First-principles data

Fe3Cr (R-3m); PET-OMat-S (machine-learned potential); formation energy from the elements: 0.05 eV atom⁻¹
Cu2ZnSnS4 (Ama2); PBEsol; atomic volume: 19.5 Å³/atom [expt.: Cu2ZnSnS4 (I-4): volume = 20.02 Å³/atom (293 K, diffraction)]
IrGe (P21/c); optB88-vdW; average DOS within approximately ±0.2 eV of the Fermi level: 0.149 states/eV per atom
GeSeTe (Immm); HSE06+D3(BJ); computed VBM–CBM gap: 0.00 eV
Pt3NbS3Se5 (P3m1); r2SCAN+D3(BJ); average DOS within approximately ±0.4 eV of the Fermi level: 0.293 states/eV per atom; modulus of rigidity (Hill average): 29.20 GPa; VRH-averaged elastic modulus E: 72.12 GPa; elastic stiffness constant C11: 165.3 GPa; elastic stiffness constant C12: 48.67 GPa; elastic stiffness constant C13: 23.59 GPa
ordered RbSbTe0.5Se1.5 (P1); r²SCAN; computed lowest direct band-gap energy E_dir: 1.639 eV
AlCuCo (I4mm), +1.5% uniaxial strain along [100], other dimensions held; r²SCAN; average DOS within approximately ±0.2 eV of the Fermi level: 0.435 states/eV per atom; average electron speed at the Fermi level: 4.343 10⁵ m/s
FeRuGa (P21/m); MACE-MPA-0 (machine-learned potential); energy relative to the ordered Amm2 structure: -52.86 meV/atom
SnTaHfS6 (Cm); r2SCAN+D3(BJ); average DOS within approximately ±0.2 eV of the Fermi level: 0.231 states/eV per atom
ordered Ba1.5Sr1.25Ca0.25Mg (C2/m); r²SCAN; lattice constant a: 8.496 Å; lattice parameter b: 21.96 Å; lattice parameter c: 8.495 Å; ρ: 2.932 g/cc; mean NN distance: 3.802 Å; β (conventional cell): 90.13 °
CV2 (P-3m1), +2% biaxial strain in the (11-20) plane, other dimensions held; GFN1-xTB (tight binding); elastic strain energy: 13.64 meV/atom; direction-averaged in-plane stress σ_ip (positive for tension): 5.366 GPa
VTl2Cl5Br (I4mm); PET-OMat-S (machine-learned potential); atomic volume: 28.3 Å³/atom
AlCo7 (Fm-3m), +1.6% biaxial strain in the (001) plane, other dimensions held; r²SCAN (remark: doubtful); elastic strain energy: 6.395 meV/atom
CuGaTi2O6 (R3); MACE-MPA-0 (machine-learned potential); elastic stiffness constant C44: 43.26 GPa; Poisson's ratio (Voigt–Reuss–Hill average): 0.345; polycrystalline P-wave velocity: 7.080 km/s; speed of sound (shear waves, polycrystal): 3.443 km/s; Debye characteristic temperature from elastic data: 525.0 K
TiMoMn4 (F-43m); LDA; average DOS within approximately ±0.2 eV of the Fermi level: 1.639 states/eV per atom
SrCaMg2Ag4 (Pmm2); PBEsol; average DOS within approximately ±0.2 eV of the Fermi level: 0.455 states/eV per atom
AgYSe2 (C2/m), +1.5% biaxial strain in the (100) plane; PET-MAD-S 1.6 (machine-learned potential); elastic strain energy: 3.010 meV/atom; direction-averaged in-plane stress σ_ip (positive for tension): 1.196 GPa
C10H6O6 (C2/c); HSE06+D3(BJ) (remark: doubtful); harmonic average of the effective mass of holes over crystal directions: 4.065 mₑ
Ni3P2 (P-4m2); HSE06; atomic volume: 11.9 Å³/atom
X2-yttrium oxyorthosilicate (C2/c), -1% biaxial strain in the (001) plane; r²SCAN (remark: doubtful); harmonic average of the effective mass of holes over crystal directions: 2.119 mₑ
Al6YLu (P4/mmm); PET-OMAD-S (machine-learned potential); bulk modulus B: 71 GPa
UNi2In (Fm-3m), +3.6% biaxial strain in the (001) plane, other dimensions held; LDA; average DOS within approximately ±0.2 eV of the Fermi level: 1.622 states/eV per atom; average electron speed at the Fermi level: 1.725 10⁵ m/s; elastic strain energy: 44.19 meV/atom; direction-averaged in-plane stress σ_ip (positive for tension): 11.37 GPa
TaPt2Al2Ge (I4/mmm); MS0; average DOS within approximately ±0.4 eV of the Fermi level: 0.415 states/eV per atom
BaSrAl4S8 (C222), +2% biaxial strain in the (100) plane; SG4; elastic strain energy: 3.821 meV/atom; direction-averaged in-plane stress σ_ip (positive for tension): 1.303 GPa